rock-salt gallium mononitride, Co-on-Ga substitution, 25% Co doping by DFT (r2SCAN) -> lattice constant a 4.171 Å, mean distance from the doped site to its 6 nearest neighbours 2.085 Å, change in volume per atom -3.264 %
Mg2CdZn3Te6 [P1] by DFT (PBEsol) -> computed widest gap near the Fermi level 1.360 eV, computed gap between filled and empty levels 1.360 eV
Ca2NF (calcium nitride fluoride) [Fd-3m, no. 227], (0 0 1) face, film thickness 9.9 Å by r²SCAN+D3(BJ) -> computed smallest direct gap 1.608 eV
VSn [P6/mmm, no. 191], (10-11) face, film thickness 7.6 Å by r²SCAN+SOC (remark: doubtful: the average over energy may be far from the value at the Fermi level itself, and can even change the other way) -> density of states within about 0.2 eV of the Fermi level 0.819 states/eV per atom
La5P4Sb [C2/m, no. 12], (1 0 0) face, film thickness 18.6 Å by DFT (r2SCAN) -> work function 2.8 eV
Y3ZnGa2 [P-3m1, no. 164], (10-10) face, film thickness 4.3 Å by DFT (LDA) (remark: doubtful) -> density of states within about 0.2 eV of the Fermi level 0.845 states/eV per atom
Ni3Ag6In2 [C2/m, no. 12] by DFT (r2SCAN) (remark: doubtful: it includes the strain energy of another functional's geometry) -> formation energy 0.1 eV per atom
zircon scandium orthovanadate, Se-on-O substitution, 1 in every 24 substituted by hybrid DFT (HSE06) -> computed widest gap near the Fermi level 2.893 eV, computed gap between filled and empty levels 2.893 eV; vs experiment: undoped ScVO4 (I41/amd): optical gap = 3.49 eV (77 K, lowest band of the luminescence excitation spectrum)